Computed values

Crystal & Symmetry & Case & Theory & Remark & Calculated minimum direct band gap [eV] & experiment \\
\hline
(112̄0) Al₃GaAs₄ surface & R3m & 6.0-Å-thick slab & DFT (LDA) & - & 0.317 & bulk Ga0.25Al0.75As (alloy, F-43m): smallest direct gap = 2.42 eV (300 K, Schottky barrier photoresponse) \\
TiS3 & P21/m & sheet, 3 layers & hybrid DFT (HSE06) & doubtful: the run may have ended in a false, metastable or unconverged electronic or spin state & 1.081 & bulk TiS3 (P21/m): optical gap = 1.0 eV (rounded literature value) \\
MoSeTe & R3m & 2D slab, 3-layer slab & HSE06@PBE & - & 0.786 & - \\
1T-tin diselenide & - & 2D slab, 4-layer slab & HSE06@PBE & - & 1.595 & bulk SnSe2 (CdI2 type, P-3m1): smallest direct gap = 1.62 eV (single crystal, 300 K, forbidden direct transitions, optical absorption edge) \\
corundum-type rhodium(III) oxide & - & - & DFT (PBE) & - & 0.870 & Rh2O3 (III, Pbca): band gap = 1.2 eV \\
(110) CdMgSe₂ surface & I4̄2d & 4.2-Å-thick slab & DFT (PBEsol) & - & 2.437 & - \\
(101̄1) R8 silicon surface & - & 19.6 Å layer with hydrogen surface passivation & HSEsol & - & 0.865 & bulk Si (phase not stated): smallest direct gap = 3.4 eV (4.2 K, at Γ point) \\
ZnPbO₂ & P4mm & 2D slab, 3-layer slab & hybrid DFT (HSE06) & - & 2.522 & - \\